First-principles data

r2SCAN meta-GGA gives Ho3Ir3Ga8 in Immm a ΔHf of -0.7 eV per atom.
The DFT code (rVV10) predicts that SiGeO4 zeolite TON with 0 bridging CH2 groups has a refractive index of 1.531, a relative static permittivity εr(0) of 4.30 and a ρ of 2.60 g/cm³.
r2SCAN meta-GGA predicts that Li2Pt in P6/mmm has a total magnetic moment per atom of 0.0 μ_B/atom.
r2SCAN+rVV10 gives Nb2Sn5 in P-1 a ρ of 8.09 g/cm³, a decomposition energy (negative if stable) of 47 meV per atom, a crystal binding energy relative to isolated atoms of 4.50 eV per atom and a density of states at the Fermi level of 0.47 per eV per atom.
r2SCAN meta-GGA predicts that Ba2PdAg in P2_1/m has a ΔHf of -0.4 eV per atom.
r2SCAN meta-GGA predicts that SmCo2P2 in I4/mmm has a ρ of 7.69 g/cm³, a decomposition energy (negative if stable) of -16 meV per atom and a density of states at the Fermi level of 0.32 per eV per atom.
r2SCAN meta-GGA predicts that the (100) surface plane of Ca2DySi3 in Pnma has a surface energy σ of 1.1 J m-2.
r2SCAN with spin-orbit coupling, ΔSCF scaled to measurement gives hafnium silicate in I4_1/amd a Bi³⁺ A-band absorption energy of 5.27 eV.
DFT (PBEsol) predicts that CsZr2Te3 in P-6m2 has a ΔHf of -0.9 eV per atom.
r2SCAN meta-GGA gives Cd4BeTe5 in Imm2 a total magnetic moment per atom of 0.0 μ_B/atom.
r2SCAN+rVV10 predicts that NaCaAs in P4/nmm has a ρ of 2.58 g/cm³ and a crystal binding energy relative to isolated atoms of 3.05 eV per atom.
HSE06 hybrid DFT predicts that zinc indium sulfide in I-4 has a computed smallest valence-to-conduction band separation at the same k-point of 2.66 eV. Measurements on ZnIn2S4 (hexagonal, P63mc) find a band gap of 2.4 eV (powder, UV-vis diffuse reflectance).